crystal & space group & theory & remark & result & expt. \\
\hline
CdP2 & I4122 & HSE & - & calculated smallest direct gap 2.18 eV & CdP2 (P43212): band gap 2.02 eV (single crystal, 293 K) \\
Y$_{2}$BeO$_{4}$ & Pnma, orthorhombic & HSE & - & calculated smallest direct gap 5.79 eV & - \\
Cu$_{2}$CdCl$_{4}$ & I$\bar{4}$2m, tetragonal & HSE & - & calculated smallest direct gap 2.54 eV; theoretical density 3.65 g/cm3; decomposition energy ΔE$_{d}$ (compound minus competing phases) 21 meV per atom & - \\
Sr$_{2}$LaTa$_{3}$O$_{11}$ & Immm, orthorhombic & HSE & - & calculated smallest direct gap 4.67 eV & - \\
BaCu$_{2}$GeS$_{4}$ & P3$_{1}$21, trigonal & HSE & - & calculated smallest direct gap 2.39 eV; calculated E$_{gap}$ with SO coupling 2.38 eV & band gap 2.49 eV (UV-vis diffuse reflectance) \\
RbNa$_{2}$NbO$_{4}$ & P2$_{1}$/m, monoclinic & HSE & - & calculated smallest direct gap 5.36 eV; calculated E$_{gap}$ with SO coupling 5.34 eV & - \\
Sr2CaWO6 & P21/c & HSE & - & calculated smallest direct gap 4.72 eV; calculated E$_{gap}$ with SO coupling 4.62 eV & optical gap 3.6 eV (at room temperature, from the onset of optical absorption) \\
Zn(OH)Cl & P6$_{3}$mc, hexagonal & HSE06+D3 & - & calculated smallest direct gap 4.45 eV; theoretical density 3.98 g/cm3; decomposition energy ΔE$_{d}$ (compound minus competing phases) 29 meV per atom & - \\
LaYTe$_{3}$ & Cmcm, orthorhombic & HSE & - & calculated smallest direct gap 1.08 eV & - \\
double perovskite strontium aluminum tantalate & - & HSE & - & calculated smallest direct gap 5.23 eV & - \\
neodymium sulfate (Nd$_{2}$(SO$_{4}$)$_{3}$) & C2/c, monoclinic & HSE & 4f levels left out & calculated smallest direct gap 7.31 eV & - \\
Ti$_{3}$SnO$_{8}$ & P2/m, monoclinic & r²SCANh & - & calculated smallest direct gap 3.17 eV; theoretical density 5.04 g/cm3 & - \\
Sr$_{2}$P$_{2}$Se$_{6}$ & P2$_{1}$/c, monoclinic & HSE & - & calculated smallest direct gap 3.18 eV; calculated E$_{gap}$ with SO coupling 3.16 eV & - \\
dysprosium(III) selenide (Dy$_{2}$Se$_{3}$) & Pnma, orthorhombic & HSE06+D3 & 4f levels left out & calculated smallest direct gap 0.78 eV & - \\
Y$_{3}$SbO$_{7}$ & Cmcm, orthorhombic & HSE & - & calculated smallest direct gap 5.24 eV; theoretical density 5.76 g/cm3; decomposition energy ΔE$_{d}$ (compound minus competing phases) -49 meV per atom & - \\
CaBeSi$_{2}$As$_{4}$ & I$\bar{4}$, tetragonal & HSE & - & calculated smallest direct gap 1.56 eV; theoretical density 3.68 g/cm3; decomposition energy ΔE$_{d}$ (compound minus competing phases) 248 meV per atom & - \\